Simulation summary

formula  symmetry  case  theory  result  measured
MoV(110) slab  Fd-3m, cubic  17.2 Å film  HSE12s  density of states within about 0.2 eV of the Fermi level 0.763 states/eV per atom  -
ordered W0.75Mo0.25N(010) slab  Pmn21, orthorhombic  11.4 Å film  HSE06  density of states within about 0.2 eV of the Fermi level 0.325 states/eV per atom  -
NiPt4Co4(110) slab  I4/mmm, tetragonal  11.2 Å film  vdW-DF-C09  density of states within about 0.2 eV of the Fermi level 1.270 states/eV per atom; spin polarisation near the Fermi level -61.37 %; largest spin moment on one atom 1.961 μB  -
PdRhBaSb2  P4/nmm, tetragonal  -  HISS  density of states within about 0.2 eV of the Fermi level 0.386 states/eV per atom  -
Pd8AuSn2  Immm  (001) surface, 12.0 Å film  rev-vdW-DF2  density of states within about 0.2 eV of the Fermi level 0.533 states/eV per atom  -
UPTe  I4/mmm, tetragonal  -  MS-B86bl  density of states within about 0.2 eV of the Fermi level 1.908 states/eV per atom; spin polarisation near the Fermi level 77.21 %; largest spin moment on one atom 1.574 μB  ordered moment 1.44 μB (for U, at liquid helium temperature, by neutron diffraction)
CoIr3  -  (100) thin film, about 8 Å thick  HSE06  density of states within about 0.2 eV of the Fermi level 0.541 states/eV per atom; spin polarisation near the Fermi level -21.01 %; largest spin moment on one atom 2.352 μB  -
BiSn5Se6(010) slab  C2/m, monoclinic  18.6 Å film  LDA  density of states within about 0.2 eV of the Fermi level 0.281 states/eV per atom  -
Rh5Cu  C2/m  (010) surface, 7.5 Å film  r2SCAN  density of states within about 0.2 eV of the Fermi level 1.665 states/eV per atom  -
Rh6VTi5(001) slab  Immm, orthorhombic  6.0 Å film  r²SCAN+D3(BJ)  density of states within about 0.2 eV of the Fermi level 0.836 states/eV per atom  -
In2CuPd8(100) slab  C2/m, monoclinic  6.7 Å film  PBEsol  density of states within about 0.2 eV of the Fermi level 0.717 states/eV per atom  -
PtRh(10-11) slab  R-3m, rhombohedral  4.7 Å film  PBEsol  density of states within about 0.2 eV of the Fermi level 1.845 states/eV per atom  -
CuRh2W(100) slab  I4/mmm, tetragonal  3.9 Å film  r2SCAN  density of states within about 0.2 eV of the Fermi level 1.144 states/eV per atom  -
Rh5V(010) slab  Cmmm, orthorhombic  16.9 Å film  HSE06  density of states within about 0.2 eV of the Fermi level 0.645 states/eV per atom  -
Al2NiPtTi2  P-6m2, hexagonal  -  r2SCAN  density of states within about 0.2 eV of the Fermi level 0.733 states/eV per atom  -
MoTa2HfC3(11-20) slab  R3m, rhombohedral  6.2 Å film  HSE06  density of states within about 0.2 eV of the Fermi level 0.389 states/eV per atom  -